At the r2SCAN level, Ba3SiS5 (Pnma) shows a cell volume per atom of 27 Å³/atom. Measurements on Ba3SiS5 (Pnma) find a volume of 27.44 Å³/atom (diffraction).

At the r2SCAN level, Ca3MoO6 (R-3) shows a formation energy from the elements of -3.0 eV/atom.

According to r2SCAN+rVV10, Y4IrSe3 (Cmmm) has a bulk modulus K of 74 GPa.

According to the study of doping limits (r2SCAN+rVV10, against HSE06's band edges), MgCd2S3 (Cmc21) has an n-type dopability limit below the conduction-band minimum (CBM) of -0.43 eV, a p-type pinning energy relative to the VBM of 0.13 eV and a lesser of the p-type doping limit above E_V and the n-type doping limit below E_C of -0.43 eV.

According to B3LYP, LiMg26Se27 (Fm-3m) has a cell volume per atom of 21 Å³/atom.

According to r2SCAN, AgBe15Ge16P32 (P-4) has a cell volume per atom of 18 Å³/atom.

At the HSE06 level, Ag2MgSnSeS3 (Cm) shows a computed smallest direct gap of 1.44 eV.

At the HSE06 with spin-orbit coupling where it matters, at 300 K level, AcAlO3 (Pm-3m) shows an n-type DOS effective mass m_d* at the HSE06 level of 0.67 m₀.

According to r2SCAN, Sc5Pd2Bi (I4/mcm) has a cell volume per atom of 22 Å³/atom.

At the r2SCAN+rVV10 level, SrSiN2 (P21/c) shows a bulk modulus K of 114 GPa.

According to r2SCAN, the (110) face of Ti2VO5 (Cmcm) has an E_vac − E_F of 3.6 eV.

According to r2SCAN+rVV10, Sm16IrZn7Sb32 (I-42m) has a bulk modulus K of 69 GPa.